First-principles data

At the AM05 level, NbMoN$_{2}$ [P$\bar{3}$m1, trigonal] (-1% biaxial strain parallel to (0001)) shows a mean atomic volume of 10.0 Å^3/atom.
At the DFT-LDA level, a nanosheet of InGaSSe (remark: doubtful) shows an electron affinity (EA) of 4.96 eV.
According to DFT (PBEsol), HgGeSb$_{2}$ [R3m, rhombohedral] (+1.6% strain applied along the [0001] axis) has a density of states within about 0.2 eV of the Fermi energy of 0.335 states/eV per atom, a strain energy per atom of 1.268 meV/atom and a uniaxial normal stress (compression negative) of 0.788 GPa.
At the r2SCAN meta-GGA level, CoSi$_{2}$ [P6/mmm, hexagonal] (remark: doubtful: it includes the strain energy of another functional's geometry) shows a ΔH$_{f}$ of 0.48 eV atom⁻¹. When CoSi2 (Fm-3m) is measured, the formation enthalpy is -102.9 kJ/mol.
According to PW91, MnS [P6$_{3}$/mmc, hexagonal] has a magnetic moment per atom of 0.00 μB/atom.
At the rSCAN level, Au$_{2}$ClI [P3m1, trigonal] shows a computed band gap of 0.00 eV.
At the PET-OMAD-S (machine-learned potential) level, Be$_{4}$Te$_{3}$Se [P$\bar{4}$3m, cubic] shows a mean atomic volume of 20.8 Å^3/atom.
According to DFT (PBEsol), WAg [Cmmm] (remark: doubtful: it includes the strain energy of another functional's geometry) has a ΔH$_{f}$ of 0.66 eV atom⁻¹.
According to DFT (PBE), VSnS4 [P2/m] (remark: doubtful: it includes the strain energy of another functional's geometry) has a ΔH$_{f}$ of -0.50 eV atom⁻¹.
According to DFT (PBEsol), InNbO$_{4}$ [P$\bar{4}$m2, tetragonal] has a density ρ of 6.742 g cm⁻³, a mean nearest-neighbour distance of 2.019 Å, a lattice parameter a of 3.504 Å, a c lattice constant of 5.449 Å and a mean distance d$_{avg}$ of the 4 nearest atoms from the In site of 2.087 Å.
According to PET-OMAD-S (machine-learned potential), ZrTa$_{2}$C$_{3}$ [P$\bar{3}$m1, trigonal] (+0.8% strain applied along the [0001] axis) (remark: without LO-TO splitting) has a top zone-centre optical mode of 671 1/cm.
At the DFT (PBE) level, ZrWN$_{2}$ [P$\bar{6}$, hexagonal] (-1% biaxial strain parallel to (0001)) shows a density of states within about 0.4 eV of the Fermi energy of 0.163 states/eV per atom, a strain energy per atom of 4.535 meV/atom and a mean biaxial stress (tension positive) of -5.957 GPa.
At the r2SCAN meta-GGA level, Mg$_{2}$CdZnSe$_{4}$ [P4/mmm, tetragonal] (-0.75% biaxial strain parallel to (110)) shows a mean atomic volume of 20.6 Å^3/atom.
According to SevenNet-0 (machine-learned potential), CdZnO2 [P3m1] (-1.5% biaxial strain in the (0001) plane) has a mean atomic volume of 14.4 Å^3/atom.
According to DFT (PBE), Al$_{2}$O$_{3}$ [R3m, rhombohedral] (remark: without LO-TO splitting) has a top zone-centre optical mode of 824 1/cm. Measurements on Al2O3 (corundum, R-3c) find a highest zone-centre phonon of 751 cm⁻¹ (ceramic, Raman backscattering).
According to PET-OMAD-S (machine-learned potential), TiSiC$_{2}$ [P3m1, trigonal] (P3m1 configuration, 38% heteroatomic pairs) has a mean atomic volume of 11.6 Å^3/atom.
According to PET-OMat-S+D3(BJ) (machine-learned potential), Ga$_{8}$TeSe$_{7}$ [P3m1, trigonal] has a K$_{0}$ of 31 GPa.
According to PET-OMAD-S (machine-learned potential), NaAgSc2Te4 [P4/mmm] (remark: without LO-TO splitting) has a top zone-centre optical mode of 244 1/cm.
According to PET-OMat-S (machine-learned potential), VMn$_{2}$ [P$\bar{3}$m1, trigonal] has a ΔH$_{f}$ of 0.08 eV atom⁻¹.
At the rev-vdW-DF2 level, Pb3SnO4 [Pm] (-1% biaxial strain in the (001) plane) shows a lattice parameter a of 5.518 Å, a unit cell dimension b of 4.628 Å, a c lattice constant of 5.943 Å, a density ρ of 8.832 g cm⁻³, a mean nearest-neighbour distance of 2.218 Å and a shortest bond length from O to its first coordination sphere of 2.108 Å.
According to DFT (PBEsol), Al$_{6}$As$_{2}$PSb$_{3}$ [Cm, monoclinic] (shear strain of +0.75% between the [100] and [010] directions) has a m$_{h}$* (harmonic average over directions) of 0.219 m₀, a strain energy per atom of 0.164 meV/atom and a tangential stress of 0.274 GPa.
At the rev-vdW-DF2 level, Ge$_{2}$VSbTe$_{5}$ [P3m1, trigonal] shows a mean atomic volume of 27.8 Å^3/atom.
According to DFT (PBEsol), SnSi$_{6}$Ge$_{7}$ [C2, monoclinic] (+0.5% biaxial strain parallel to (100)) has a strain energy per atom of 0.510 meV/atom and a mean biaxial stress (tension positive) of 0.733 GPa.
At the DFT (PBEsol) level, Cd$_{2}$AsI [P3m1, trigonal] shows a density ρ of 6.286 g cm⁻³, a mean nearest-neighbour distance of 2.756 Å, a lattice parameter a of 4.198 Å, a c lattice constant of 7.385 Å and a mean first-shell distance at the Cd site of 2.869 Å.
According to SevenNet-0 (machine-learned potential), GeSi5 [Pmma] has a minimum optical phonon frequency ω$_{min}$ at the Γ point (imaginary modes negative) of 82.70 1/cm.
At the rev-vdW-DF2 level, V$_{2}$WMoO$_{8}$ [P$\bar{6}$m2, hexagonal] shows a density of states within about 0.4 eV of the Fermi energy of 0.273 states/eV per atom, a spin polarization near E$_{F}$ of -27.37 % and a largest atomic spin magnetic moment of 0.518 μB.
At the PET-MAD-S 1.6 (machine-learned potential) level, GeSi2C2Sn [P3m1] shows a mean atomic volume of 15.4 Å^3/atom.
At the WC level, rutile RuO$_{2}$ shows a mean atomic volume of 10.4 Å^3/atom. Measurements on it find a volume of 10.46 Å³/atom (diffraction).
According to SCAN, HfWO$_{5}$ [C2, monoclinic] (+2.4% biaxial strain parallel to (100)) has an electron band mass of 2.22 m₀.
At the PET-OMat-S+D3(BJ) (machine-learned potential) level, GaP [R-3m] shows a mean atomic volume of 20.3 Å^3/atom. When GaP (F-43m) is measured, the volume is 20.24 Å³/atom (diffraction).
At the DFT (PBEsol) level, BaGdSi$_{4}$ [Immm, orthorhombic] shows a magnetic moment per atom of 1.15 μB/atom.
According to HSE06 hybrid DFT, KNaGa2Te4 [I422] (+1% uniaxial strain along [110]) has a computed band gap of 1.09 eV.